First-principles data

| compound | symmetry | system | functional | remark | result | measured |
|---|---|---|---|---|---|---|
| Co3Cu | Cmmm | - | EAM (force field) | without LO-TO splitting | ω<sub>max</sub>(Γ) 310 1/cm | - |
| Nb3WO8 | C2/m | - | DFT-PBEsol | doubtful: the average over energy may be far from the value at the Fermi level itself, and can even change the other way | N(E) within ~0.4 eV of E<sub>F</sub> 0.446 states/eV per atom | - |
| Ti<sub>3</sub>Nb<sub>3</sub>Al<sub>2</sub>C<sub>4</sub> (titanium niobium aluminum carbide) | P3m1 | under uniaxial strain of -1% in the [11-20] direction | DFT-PBEsol | - | average lateral strain 0.240 % | - |
| Sn<sub>3</sub>N<sub>4</sub> (tin nitride) | I-43d | - | DFT (LDA) | - | bulk modulus B<sub>0</sub> 108 GPa | Sn3N4 (Fd-3m): bulk modulus = 158 GPa (powder, high-pressure X-ray diffraction in argon) |
| LaSb2FeO6 | R3 | - | SCAN | doubtful: it includes the strain energy of another functional's geometry | E<sub>form</sub> -1.95 eV/atom | - |
| Si<sub>3</sub>CSn<sub>2</sub> | P3m1 | at 8 GPa | r²SCAN+rVV10 | - | N(E) within ~0.2 eV of E<sub>F</sub> 0.332 states/eV per atom | - |
| Mo<sub>2</sub>SSe<sub>2</sub>Te | P3m1 | P3m1 site ordering, fraction of unlike pairs = 4% | r²SCAN+rVV10 | doubtful: it includes the strain energy of another functional's geometry | energy relative to the P3m1 ordering with 8% unlike pairs 2.239 meV/atom | - |
| ZrGeTe | P4/nmm | +1.2% uniaxial strain along [001] | PET-OMat-S+D3(BJ) (machine-learned potential) | - | strain energy 1.130 meV/atom; tension-positive uniaxial stress 1.391 GPa | - |
| Ga7AlP8 | P3m1 | -2% biaxial strain in the (0001) plane | DFT-PBEsol | - | perpendicular strain ε<sub>⊥</sub> along the (0001) normal 0.833 % | - |
| B1 AlN | - | at 10 GPa | HSE06@PBE | - | theoretical smallest direct gap 7.565 eV | AlN (F-43m): smallest direct gap = 5.93 eV (film, spectroscopic ellipsometry) |
| wurtzite InSb | P63mc | - | MACE-MPA-0+D3(BJ) (machine-learned potential) | - | elastic stiffness c44 16.34 GPa; polycrystalline Poisson's ratio ν (Hill average) 0.324; empirical-model Hv 2.666 GPa; polycrystalline longitudinal sound velocity 3.458 km s⁻¹; polycrystalline shear wave velocity 1.766 km s⁻¹; Debye temperature from elastic constants 180.6 K | InSb (F-43m): Poisson's ratio = 0.298 (isotropic average of measured elastic constants), longitudinal speed of sound = 3.7 km/s, transverse speed of sound = 1.91 km/s (293 K); InSb (sphalerite, F-43m): Vickers hardness = 2.2 GPa (50 g load); InSb (zincblende, F-43m): Debye temperature = 203 K (300 K) |
| MoReS<sub>4</sub> (molybdenum rhenium sulfide) | Pmma | under uniaxial strain of +3% in the [010] direction, other dimensions fixed | DFT-PBE | - | theoretical E<sub>g</sub> 0.00 eV | - |